{"formula": "ZrS2", "sg": "P-3m1", "case": "-2.25% biaxial strain in the (0001) plane", "xc": "GGA-PBEsol", "remark": "doubtful: it includes the strain energy of another functional's geometry", "energy relative to the unstrained cell [meV/atom]": 9.278}
{"formula": "CdGa2O4 spinel", "case": "+1% uniaxial strain along [110]", "xc": "HSE06@PBE", "computed smallest direct gap [eV]": 3.028, "measured": "unstrained CdGa2O4 (Fd-3m): band gap = 3.5 eV (powder, diffuse reflectance)"}
{"formula": "FePtPdNi", "sg": "Pmmm", "case": "-1% uniaxial strain along [010]", "xc": "GGA-PBEsol", "longest distance from Pt to its first shell of neighbours [Å]": 2.680, "mean transverse strain [%]": 0.388}
{"formula": "BaSnS2", "sg": "P2_1/c", "case": "+1% uniaxial strain along [010]", "xc": "r²SCAN", "remark": "without LO-TO splitting", "highest zone-center phonon [cm-1]": 289}